Simulation summary

Al17 Be1 Fe9 (I4mm); r2SCAN; shear elastic modulus 83 GPa; Young's modulus E 204 GPa
MgTeO3 (R-3); r2SCAN+rVV10; shear elastic modulus 28.6 GPa; Young's modulus E 69.2 GPa
Ti2VAl (Fm-3m); r2SCAN; shear elastic modulus 62.2 GPa; Young's modulus E 159 GPa
Al1 B1 O3 (P2_1/c); r2SCAN; shear elastic modulus 173 GPa; Young's modulus E 421 GPa
Ge1 Os2 Ti1 (Fm-3m); r2SCAN+rVV10; shear elastic modulus 137 GPa; Young's modulus E 355 GPa
orthorhombic Cu3Ge; r2SCAN; shear elastic modulus 52 GPa; Young's modulus E 139 GPa
CaZrP2 (R-3m); r2SCAN; shear elastic modulus 59 GPa; Young's modulus E 144 GPa
spinel MgFe2O4; r2SCAN+U; shear elastic modulus 74 GPa; Young's modulus E 194 GPa [expt.: MgFe2O4 (alloy, Fd-3m): shear modulus = 80.1 GPa (ultrasonics at 300 MPa)]
inverse spinel MgIn2S4 (Imma); r2SCAN; shear elastic modulus 29 GPa; Young's modulus E 78 GPa
Bi1 Pt1 Y1 (F-43m); r2SCAN+rVV10; shear elastic modulus 48 GPa; Young's modulus E 124 GPa
Pd12GeSi5 (P-62m); PBEsol; shear elastic modulus 56 GPa; Young's modulus E 153 GPa
Fe4 Na1 Sb12 (Im-3); r2SCAN; shear elastic modulus 51 GPa; Young's modulus E 123 GPa
ThZr3Pt4 (Pmc21); r2SCAN; shear elastic modulus 48 GPa; Young's modulus E 130 GPa
Cu1 S2 Y1 (Pnma); r2SCAN; shear elastic modulus 32 GPa; Young's modulus E 84 GPa
beta-Ca2SiO4 (P21/c); r2SCAN; shear elastic modulus 57 GPa; Young's modulus E 145 GPa [expt.: Ca2SiO4 (phase not stated): Young's modulus = 140 GPa]
Cu4 Mg1 Y1 (Cmmm); r2SCAN; shear elastic modulus 40 GPa; Young's modulus E 104 GPa